DFT results

[GGA-PBEsol] NbCo₂Al (P4/mmm, tetragonal): resistivity times mean free path, ρλ (mean over directions) = 8.073 10⁻¹⁶ Ω m², resistivity times mean free path, ρλ (in the basal plane) = 8.000 10⁻¹⁶ Ω m², resistivity times mean free path, ρλ (along c) = 8.225 10⁻¹⁶ Ω m², Poisson's ratio (Hill average) = 0.296, longitudinal speed of sound in a polycrystal = 6.577 km/s, transverse speed of sound in a polycrystal = 3.542 km/s
[r²SCAN] Nb₂Si (P-3m1, trigonal): resistivity times mean free path, ρλ (mean over directions) = 12.31 10⁻¹⁶ Ω m², resistivity times mean free path, ρλ (in the basal plane) = 11.04 10⁻¹⁶ Ω m², resistivity times mean free path, ρλ (along c) = 15.99 10⁻¹⁶ Ω m², Poisson's ratio (Hill average) = 0.366, longitudinal speed of sound in a polycrystal = 5.683 km/s, transverse speed of sound in a polycrystal = 2.610 km/s
[GGA-PBEsol] TiWRuAg (P4mm, tetragonal): resistivity times mean free path, ρλ (mean over directions) = 15.49 10⁻¹⁶ Ω m², resistivity times mean free path, ρλ (in the basal plane) = 11.59 10⁻¹⁶ Ω m², resistivity times mean free path, ρλ (along c) = 47.38 10⁻¹⁶ Ω m², Poisson's ratio (Hill average) = 0.331, longitudinal speed of sound in a polycrystal = 4.848 km/s, transverse speed of sound in a polycrystal = 2.438 km/s
[GGA-PBEsol] MoSiC₂ (R3m, rhombohedral): resistivity times mean free path, ρλ (mean over directions) = 18.79 10⁻¹⁶ Ω m², resistivity times mean free path, ρλ (in the basal plane) = 14.95 10⁻¹⁶ Ω m², resistivity times mean free path, ρλ (along c) = 38.65 10⁻¹⁶ Ω m², Poisson's ratio (Hill average) = 0.307, longitudinal speed of sound in a polycrystal = 8.150 km/s, transverse speed of sound in a polycrystal = 4.302 km/s
[r²SCAN] Cu₂MoRu (P4/mmm, tetragonal): resistivity times mean free path, ρλ (mean over directions) = 7.523 10⁻¹⁶ Ω m², resistivity times mean free path, ρλ (in the basal plane) = 5.500 10⁻¹⁶ Ω m², resistivity times mean free path, ρλ (along c) = 28.47 10⁻¹⁶ Ω m², Poisson's ratio (Hill average) = 0.355, longitudinal speed of sound in a polycrystal = 5.620 km/s, transverse speed of sound in a polycrystal = 2.668 km/s
[GGA-PBE] NiAl (P-6m2), on the lattice of TiAl: resistivity times mean free path, ρλ (mean over directions) = 11.39 10⁻¹⁶ Ω m², resistivity times mean free path, ρλ (in the basal plane) = 13.87 10⁻¹⁶ Ω m², resistivity times mean free path, ρλ (along c) = 8.385 10⁻¹⁶ Ω m²
[r²SCAN] TaVW2 (P4/mmm): resistivity times mean free path, ρλ (mean over directions) = 6.024 10⁻¹⁶ Ω m², resistivity times mean free path, ρλ (in the basal plane) = 6.059 10⁻¹⁶ Ω m², resistivity times mean free path, ρλ (along c) = 5.956 10⁻¹⁶ Ω m², Poisson's ratio (Hill average) = 0.377, longitudinal speed of sound in a polycrystal = 4.670 km/s, transverse speed of sound in a polycrystal = 2.075 km/s
[GGA-PBEsol] TiWC (P3m1, trigonal): resistivity times mean free path, ρλ (mean over directions) = 43.78 10⁻¹⁶ Ω m², resistivity times mean free path, ρλ (in the basal plane) = 49.35 10⁻¹⁶ Ω m², resistivity times mean free path, ρλ (along c) = 35.72 10⁻¹⁶ Ω m², Poisson's ratio (Hill average) = 0.290, longitudinal speed of sound in a polycrystal = 6.223 km/s, transverse speed of sound in a polycrystal = 3.386 km/s
[GGA-PBEsol] VC₂ (P6/mmm, hexagonal), lattice fixed to that of VB₂: resistivity times mean free path, ρλ (mean over directions) = 3.760 10⁻¹⁶ Ω m², resistivity times mean free path, ρλ (in the basal plane) = 3.675 10⁻¹⁶ Ω m², resistivity times mean free path, ρλ (along c) = 3.943 10⁻¹⁶ Ω m²
[GGA-PBEsol] MoTaC2 (P-3m1): resistivity times mean free path, ρλ (mean over directions) = 8.999 10⁻¹⁶ Ω m², resistivity times mean free path, ρλ (in the basal plane) = 8.817 10⁻¹⁶ Ω m², resistivity times mean free path, ρλ (along c) = 9.385 10⁻¹⁶ Ω m², Poisson's ratio (Hill average) = 0.248, longitudinal speed of sound in a polycrystal = 7.259 km/s, transverse speed of sound in a polycrystal = 4.202 km/s
[GGA-PBEsol] VNbCO (P3m1, trigonal): resistivity times mean free path, ρλ (mean over directions) = 15.00 10⁻¹⁶ Ω m², resistivity times mean free path, ρλ (in the basal plane) = 12.90 10⁻¹⁶ Ω m², resistivity times mean free path, ρλ (along c) = 22.23 10⁻¹⁶ Ω m², Poisson's ratio (Hill average) = 0.289, longitudinal speed of sound in a polycrystal = 7.826 km/s, transverse speed of sound in a polycrystal = 4.263 km/s
[r²SCAN] rhombohedral elemental antimony, +2% (10-10) biaxial strain, out-of-plane dimension fixed: resistivity times mean free path, ρλ (mean over directions) = 120.0 10⁻¹⁶ Ω m², energy relative to the unstrained cell = 6.335 meV/atom, mean in-plane stress, positive in tension = 1.470 GPa
[GGA-PBEsol] Mo₂CAl (P-6m2, hexagonal): resistivity times mean free path, ρλ (mean over directions) = 11.15 10⁻¹⁶ Ω m², resistivity times mean free path, ρλ (in the basal plane) = 8.480 10⁻¹⁶ Ω m², resistivity times mean free path, ρλ (along c) = 30.22 10⁻¹⁶ Ω m², Poisson's ratio (Hill average) = 0.260, longitudinal speed of sound in a polycrystal = 7.302 km/s, transverse speed of sound in a polycrystal = 4.159 km/s
[GGA-PBEsol] TiHfCAs (P3m1, trigonal): resistivity times mean free path, ρλ (mean over directions) = 11.13 10⁻¹⁶ Ω m², resistivity times mean free path, ρλ (in the basal plane) = 9.410 10⁻¹⁶ Ω m², resistivity times mean free path, ρλ (along c) = 17.53 10⁻¹⁶ Ω m², Poisson's ratio (Hill average) = 0.423, longitudinal speed of sound in a polycrystal = 4.715 km/s, transverse speed of sound in a polycrystal = 1.726 km/s
[GGA-PBEsol] TaW₂ (I4/mmm, tetragonal): resistivity times mean free path, ρλ (mean over directions) = 9.646 10⁻¹⁶ Ω m², resistivity times mean free path, ρλ (in the basal plane) = 9.191 10⁻¹⁶ Ω m², resistivity times mean free path, ρλ (along c) = 10.71 10⁻¹⁶ Ω m², Poisson's ratio (Hill average) = 0.303, longitudinal speed of sound in a polycrystal = 4.930 km/s, transverse speed of sound in a polycrystal = 2.623 km/s
[GGA-PBEsol] IrAgCu₂ (P3m1, trigonal): resistivity times mean free path, ρλ (mean over directions) = 7.720 10⁻¹⁶ Ω m², resistivity times mean free path, ρλ (in the basal plane) = 6.551 10⁻¹⁶ Ω m², resistivity times mean free path, ρλ (along c) = 12.00 10⁻¹⁶ Ω m², Poisson's ratio (Hill average) = 0.346, longitudinal speed of sound in a polycrystal = 4.659 km/s, transverse speed of sound in a polycrystal = 2.260 km/s
[r²SCAN] TiCuAl (I4mm, tetragonal): resistivity times mean free path, ρλ (mean over directions) = 12.43 10⁻¹⁶ Ω m², resistivity times mean free path, ρλ (in the basal plane) = 14.11 10⁻¹⁶ Ω m², resistivity times mean free path, ρλ (along c) = 10.04 10⁻¹⁶ Ω m², Poisson's ratio (Hill average) = 0.277, longitudinal speed of sound in a polycrystal = 6.504 km/s, transverse speed of sound in a polycrystal = 3.613 km/s
[GGA-PBEsol] breithauptite (nickel monoantimonide) (P6₃/mmc, hexagonal): resistivity times mean free path, ρλ (mean over directions) = 9.689 10⁻¹⁶ Ω m², resistivity times mean free path, ρλ (in the basal plane) = 9.429 10⁻¹⁶ Ω m², resistivity times mean free path, ρλ (along c) = 10.25 10⁻¹⁶ Ω m², Poisson's ratio (Hill average) = 0.309, longitudinal speed of sound in a polycrystal = 4.805 km/s, transverse speed of sound in a polycrystal = 2.524 km/s
[GGA-PBEsol] TiHfCN (P3m1, trigonal): resistivity times mean free path, ρλ (mean over directions) = 12.32 10⁻¹⁶ Ω m², resistivity times mean free path, ρλ (in the basal plane) = 18.82 10⁻¹⁶ Ω m², resistivity times mean free path, ρλ (along c) = 7.286 10⁻¹⁶ Ω m², Poisson's ratio (Hill average) = 0.254, longitudinal speed of sound in a polycrystal = 6.884 km/s, transverse speed of sound in a polycrystal = 3.954 km/s; vs experiment: TiHfCN (alloy, Fm-3m): Poisson's ratio 0.21 (sound velocity)
[GGA-PBEsol] NbMo (P4/nmm), 2 + 2 superlattice: resistivity times mean free path, ρλ (mean over directions) = 6.652 10⁻¹⁶ Ω m², resistivity times mean free path, ρλ (in the basal plane) = 6.425 10⁻¹⁶ Ω m², resistivity times mean free path, ρλ (along c) = 7.160 10⁻¹⁶ Ω m², Poisson's ratio (Hill average) = 0.322, longitudinal speed of sound in a polycrystal = 6.092 km/s, transverse speed of sound in a polycrystal = 3.119 km/s
[r²SCAN] Rh₃Ag (P4/mmm, tetragonal): resistivity times mean free path, ρλ (mean over directions) = 6.357 10⁻¹⁶ Ω m², resistivity times mean free path, ρλ (in the basal plane) = 5.694 10⁻¹⁶ Ω m², resistivity times mean free path, ρλ (along c) = 8.287 10⁻¹⁶ Ω m², Poisson's ratio (Hill average) = 0.297, longitudinal speed of sound in a polycrystal = 5.315 km/s, transverse speed of sound in a polycrystal = 2.854 km/s
[GGA-PBEsol] stumpflite (PtSb): resistivity times mean free path, ρλ (mean over directions) = 10.52 10⁻¹⁶ Ω m², resistivity times mean free path, ρλ (in the basal plane) = 10.16 10⁻¹⁶ Ω m², resistivity times mean free path, ρλ (along c) = 11.34 10⁻¹⁶ Ω m², Poisson's ratio (Hill average) = 0.385, longitudinal speed of sound in a polycrystal = 3.841 km/s, transverse speed of sound in a polycrystal = 1.662 km/s
[r²SCAN] TaNbC (P3m1, trigonal): resistivity times mean free path, ρλ (mean over directions) = 24.03 10⁻¹⁶ Ω m², resistivity times mean free path, ρλ (in the basal plane) = 25.78 10⁻¹⁶ Ω m², resistivity times mean free path, ρλ (along c) = 21.17 10⁻¹⁶ Ω m², Poisson's ratio (Hill average) = 0.278, longitudinal speed of sound in a polycrystal = 6.145 km/s, transverse speed of sound in a polycrystal = 3.406 km/s
[r²SCAN] HfNbC₂ (P4/mmm, tetragonal): resistivity times mean free path, ρλ (mean over directions) = 10.25 10⁻¹⁶ Ω m², resistivity times mean free path, ρλ (in the basal plane) = 10.96 10⁻¹⁶ Ω m², resistivity times mean free path, ρλ (along c) = 9.085 10⁻¹⁶ Ω m², Poisson's ratio (Hill average) = 0.202, longitudinal speed of sound in a polycrystal = 7.305 km/s, transverse speed of sound in a polycrystal = 4.465 km/s